Computed values

Compound & Symmetry & Case & Method & Remark & Result & experiment \\
\hline
MgO2 & Pa-3 & Ga substituting for Mg, 1 in 16 & HSE & - & calculated widest gap in the density of states around EF 4.085 eV; calculated energy separation between the highest filled and lowest empty states 1.277 eV; total magnetization of the cell 1 μB; highest spin moment of any atom 0.278 μB & MgO2 (Pa-3): optical gap 4.41 eV (nanostructure, UV-Vis absorption) \\
cubic ordered Hf₀.₅Zr₀.₅V₂ & F4̄3m & neutral vanadium-site vacancy (v(V)), 24-atom host supercell & AM05 & - & density of states within about 0.4 eV of the Fermi energy 1.756 states/eV per atom & - \\
tetragonal TiTaMn(110) surface & I4mm & slab thickness = 10.7 Å & BEEF-vdW & - & density of states within about 0.2 eV of the Fermi energy 0.823 states/eV per atom & - \\
rhombohedral PbSnS₂ & R3̄m & Sb-for-Sn substitution (Sb(Sn)), site fraction 1/7 & r2SCAN+rVV10 & doubtful & substitution energy 1.26 eV & - \\
monoclinic Sr₂AgGa & P2₁/m & Ba-for-Sr substitution (Ba(Sr)) (next to 4 Ag and 3 Ga), site fraction 1/16 & optB88-vdW & doubtful: it includes the strain energy of another functional's geometry & substitution energy 0.06 eV & - \\
ZrAuCu4 & F-43m & neutral Au vacancy, 24-atom cell, from the pure elements & HSE & doubtful: it includes the strain energy of another functional's geometry & formation enthalpy 3.03 eV & - \\
La2Ag4ZnAl3 & C222 & neutral La-on-Al antisite (5-fold site), 30-atom cell, from the pure elements & vdW-DF2 & doubtful: it includes the strain energy of another functional's geometry & formation enthalpy 2.80 eV & - \\
Mg3CdZn2Te6 & Cm & - & DD-RSH-CAM & - & calculated widest gap in the density of states around EF 2.642 eV; calculated energy separation between the highest filled and lowest empty states 2.642 eV & - \\
stannite-type AZTS & - & - & HISS & - & calculated widest gap in the density of states around EF 1.827 eV; calculated energy separation between the highest filled and lowest empty states 1.827 eV & - \\
Ba2PdAu3Zn4 & P-4m2 & Hg substituting for Au (4-fold site), 1 in 12 & MS1 & doubtful: it includes the strain energy of another functional's geometry & substitution energy 0.54 eV & - \\
GaSF & - & neutral S-site vacancy (V(S)) in a sheet, 48-atom host supercell & WC & doubtful & electron affinity 4.48 eV & - \\
rhombohedral UPt & R3̄m & - & mBEEF & - & density of states within about 0.2 eV of the Fermi energy 2.165 states/eV per atom; average band velocity magnitude at EF 2.252 10⁵ m/s; spin polarization ratio near the Fermi energy 18.08 %; highest spin moment of any atom 0.448 μB & - \\